DFT results

DFT-PBE predicts that CsLaAl₂As₂ [No. 6] has a formation energy per atom of -0.50 eV per atom.
DFT (LDA) predicts that V2InO4 [Fd-3m] (remark: not the ground state) has a formation energy per atom of -2.10 eV per atom.
rev-vdW-DF2 predicts that BiMnO₃ [No. 99] has a formation energy per atom of -1.56 eV per atom.
DFT-PBE gives Y5Al3O12 [P-1] a formation energy per atom of -3.33 eV per atom.
DFT-PBE gives tsumoite (BiTe) (remark: doubtful: it includes the strain energy of another functional's geometry) a formation energy per atom of -0.19 eV per atom. When it is measured, the formation enthalpy is -34 kJ/mol (298 K, EMF of concentration cells).
PET-OMat-S (machine-learned potential) predicts that PtAs [No. 194] has a formation energy per atom of -0.24 eV per atom.
DFT-PBE predicts that NiPtAg₂Cu₄ [No. 123] (remark: doubtful: it includes the strain energy of another functional's geometry) has a formation energy per atom of 0.07 eV per atom.
PBE+D3(BJ) gives ZrSnSe₂Te₂ [No. 10] a formation energy per atom of -0.63 eV per atom.